First-principles data

Compound, Space group, System, Method, Result, lab value
Li2TeI6, #148, -, LDA, theoretical direct band gap 1.964 eV, -
Hf3S2SeTe3, #157, "freestanding sheet, 2 layers", HSE06+D3(BJ), theoretical direct band gap 1.229 eV, -
NaN3, R-3m, -, HSE06, theoretical direct band gap 5.922 eV, -
TlCaSCl, #160, "freestanding sheet, 2 layers", rev-vdW-DF2, theoretical direct band gap 1.116 eV, -
ordered Ga0.75Al0.25P0.25As0.75, #156, "(11-20) slab, 9.9 Å film", HISS+SOC, theoretical direct band gap 2.506 eV, -
CaCs2Cl2I2, #139, "(100) slab, 5.4 Å film", PBEsol, theoretical direct band gap 4.171 eV, -
NbBiO4, #15, "(010) slab, 11.2 Å film", HSE06, theoretical direct band gap 4.024 eV, "bulk NbBiO4 (P-1): band gap 3.36 eV (powder, diffuse reflectance)"
Ga2SiS, #122, "(110) slab, 7.8 Å film", r2SCAN+D3(BJ)-ATM, theoretical direct band gap 1.372 eV, -
Pb6S5Te, C2/m, "(100) surface, 10.4 Å film", HSE06, theoretical direct band gap 1.408 eV, -
orthorhombic BeSiN2, #33, -, BEEF-vdW, theoretical direct band gap 5.636 eV, -
MgB2F8, #12, -, HSE12s, theoretical direct band gap 11.53 eV, -
IrAsTe, #14, "(100) slab, 12.4 Å film", HSE06, theoretical direct band gap 1.155 eV, -
CoLaN3, #2, "(100) slab, 16.2 Å film", HISS+SOC, theoretical direct band gap 1.966 eV, -
RhSbO4, #109, -, HSE06, theoretical direct band gap 2.151 eV, -
PtTiO4, #109, "(110) slab, 13.8 Å film", PBEsol, theoretical direct band gap 0.413 eV, -
YH2Cl, #191, "(11-20) slab, 7.6 Å film", HSE06, theoretical direct band gap 2.937 eV, -
Al3PAs2, #44, -, PBEsol, theoretical direct band gap 1.462 eV, -
alpha-AlCuBr4, -, "(101) slab, 10.0 Å film", HSE06, theoretical direct band gap 4.278 eV, "bulk AlCuBr4 (P-42c): optical gap 4.39 eV (powder, diffuse reflectance onset)"
ordered CdSn0.5Ge0.5As2, #82, "(100) slab, 9.0 Å film", HSE06, theoretical direct band gap 1.034 eV, -
ordered AgTe0.5S0.5, #36, "(100) slab, 6.7 Å film", r2SCAN, theoretical direct band gap 0.950 eV, -
Ge3SSeTe, Cm, "(010) surface, 5.9 Å film", HSEsol, theoretical direct band gap 1.115 eV, -
CdAt2, #166, "freestanding sheet, 2 layers", HSE06+D3, theoretical direct band gap 2.566 eV; reciprocal of the direction-averaged inverse hole effective mass 0.517 m0, -
K2Po, #225, -, HSE12, theoretical direct band gap 2.549 eV, -
GeO2, #62, "(100) slab, 7.2 Å film", evGW0@r2SCAN, theoretical direct band gap 6.076 eV, "bulk GeO2 (rutile, P42/mnm): band gap 4.68 eV"